Computed values

hcp Ni (P63/mmc)
functional: DFT-PBE
net moment: 0.61 μB per atom
observed: Ni (fcc, Fm-3m): saturation moment per atom = 0.606 μB (0 K)

Co2RhO4 (Cm)
functional: PBE+U
net moment: 0.71 μB per atom

MnPBr (Pca21), spins ferromagnetic
functional: DFT (LDA)
net moment: 0.93 μB per atom

FeNiB2 (Amm2), +2.4% uniaxial strain along [010]
functional: DFT-PBE
net moment: 0.29 μB per atom

Sr₂ScReO₆ (strontium scandium rhenium oxide) (Fm3̄m, #225), +2.25% isotropic strain within the (001) plane
functional: DFT-r2SCAN
remark: doubtful
net moment: 0.20 μB per atom

Li₄VReO₆ (lithium vanadium rhenium oxide) (C2/c, #15)
functional: PBE+U
net moment: 0.33 μB per atom

TaMn2 (P63/mmc), -3% biaxial strain in the (10-10) plane
functional: DFT-PBE
remark: doubtful
net moment: 0.00 μB per atom

Mn3Si (Fm-3m)
functional: DFT-PBEsol
remark: doubtful
net moment: 0.27 μB per atom

CuCrO₂ (copper chromium oxide) (C2/m, #12), P = 10 GPa
functional: DFT-PBEsol
net moment: 0.00 μB per atom

V₄Co₃AgO₁₂ (vanadium cobalt silver oxide) (C2/m, #12)
functional: PBE+U
net moment: 0.10 μB per atom

Ti-Co-Al compound TiCo₂Al (P4/mmm, #123)
functional: LAK
remark: doubtful
net moment: 0.29 μB per atom
observed: TiCo2Al (L2_1, Fm-3m): saturation moment per atom = 0.175 μB

AgFeO₂ (silver iron oxide) (Cmcm, #63), [100] axis strained uniaxially by +1%
functional: HSE03
net moment: 0.00 μB per atom

Fe-Pd compound Fe₃Pd (Pm3̄m, #221)
functional: DFT (LDA)
remark: not the ground state; doubtful: the cells may be in different spin or electronic states, so their differences needn't come from the stated change
net moment: 1.19 μB per atom

CaCu5-type LaCo5 (P6/mmm), +1% biaxial strain in the (0001) plane
functional: DFT (LDA)
net moment: 1.12 μB per atom
observed: unstrained LaCo5 (CaCu5 type, P6/mmm): saturation moment per atom = 1.18 μB

WReS2Se2 (P-6m2), at 6 GPa
functional: SCAN
net moment: 0.11 μB per atom

Mn₃FeF₈ (manganese iron fluoride) (P2/m, #10)
functional: AM05
net moment: 0.08 μB per atom

WTiS₃Te (P3m1, #156)
functional: PBE+D3(BJ)
net moment: 0.06 μB per atom

Mn2Cu3ZnF12 (Cmmm)
functional: PBE+U
net moment: 0.72 μB per atom

Cu5NiO4 (Pmn21)
functional: PBE+U
net moment: 0.30 μB per atom

MnO₂ (manganese oxide) (P4₂nm, #102), [110] axis strained uniaxially by -0.5%
functional: DFT-PBE
net moment: 0.00 μB per atom

TiVO₄ (titanium vanadium oxide) (Pc, #7), -3% isotropic strain within the (010) plane
functional: DFT-PBEsol
net moment: 0.17 μB per atom

half-Heusler NiFeSb
functional: DFT (LDA)
remark: not the ground state
net moment: 1.16 μB per atom
observed: saturation moment per atom = 0.787 μB (C1_b half-Heusler)

Cr₂MnSb₃ (chromium manganese antimonide) (P3̄m1, #164)
functional: LDA (VWN)
net moment: 1.29 μB per atom

CrFeO3 (R-3)
functional: PBE+U
net moment: 0.40 μB per atom

Ca₂TiMnO₆ (calcium titanium manganese oxide) (Fm3̄m, #225)
functional: DFT-PBEsol
remark: not the ground state
net moment: 0.30 μB per atom

TiCrN₂ (titanium chromium nitride) (P4/mmm, #123), -1.2% isotropic strain within the (110) plane
functional: DFT (LDA)
net moment: 0.53 μB per atom

CaFe₂PAs (P3m1, #156), P = 4 GPa
functional: DFT-PBE
net moment: 0.01 μB per atom

Ag₁₀CoPb₃O₁₂ (silver cobalt lead oxide) (C2, #5)
functional: DFT-r2SCAN
net moment: 0.14 μB per atom

Au-Mn compound AuMn (Pm3̄m, #221)
functional: DFT-r2SCAN
net moment: 0.00 μB per atom

rhombohedral BiFeO₃ (R3c, #161), +2.25% isotropic strain within the (0001) plane
functional: DFT-r2SCAN
net moment: 0.00 μB per atom
observed: BiFeO3 (perovskite): saturation moment per atom = 0.01 μB (in a saturating field, 5 K, weak ferromagnetism of canted antiferromagnet, epitaxial film, SQUID magnetometry)

Li4Co3OF8 (Cm), -2% biaxial strain in the (100) plane
functional: DFT-PBEsol
net moment: 0.56 μB per atom

NiFe (Pm-3m)
functional: MS2
net moment: 1.77 μB per atom
observed: NiFe (alloy, Fm-3m): saturation moment per atom = 1.64 μB (magnetic induction)